Computed values

[r²SCAN] tetragonal Cr₂H₆K [I4₁/amd, #141]: volume = 10 Å³/atom
[HSE] cubic Br₃Li₆N [Fm3̄m, #225]: volume = 18 Å³/atom [expt.: volume = 17.59 Å³/atom (diffraction)]
[r²SCAN] monoclinic LuNi₂Sn₂ [P2₁/m, #11]: volume = 19 Å³/atom
[r²SCAN] rhombohedral SSe₄Zn₅ [R3m, #160]: volume = 22 Å³/atom
[r²SCAN] triclinic AgF₆Sn [P1̄, #2]: volume = 15 Å³/atom [expt.: volume = 14.73 Å³/atom (diffraction)]
[r²SCAN] monoclinic Br₆Na₂Zr [P2₁/c, #14]: volume = 30 Å³/atom
[r2SCAN+rVV10] orthorhombic LaS₃Y [Cmc2₁, #36]: volume = 24 Å³/atom
[r2SCAN+rVV10] trigonal GaHfS₃ [P3̄m1, #164]: volume = 22 Å³/atom
[r2SCAN+rVV10] GaVO4 [I41md]: volume = 10 Å³/atom
[r²SCAN] HfN [P63/mmc]: volume = 12 Å³/atom [expt.: HfN (Fm-3m): volume = 11.53 Å³/atom (diffraction)]
[r²SCAN] monoclinic F₃PbRb [P2₁/c, #14]: volume = 22 Å³/atom
[GGA-PBE] CsCl-type LiHg [Pm-3m]: volume = 19 Å³/atom [expt.: volume = 17.76 Å³/atom (diffraction)]
[r²SCAN] tetragonal Ga₈RuU₂ [P4/mmm, #123]: volume = 19 Å³/atom [expt.: volume = 18.53 Å³/atom (diffraction)]
[GGA-PBE] monoclinic Al₂N₂O₂Si [P2₁/m, #11]: volume = 11 Å³/atom
[GGA-PBE] half-Heusler FeSbTa [F4̄3m, #216]: volume = 18 Å³/atom
[r²SCAN] orthorhombic SnTiV [Pnma, #62]: volume = 18 Å³/atom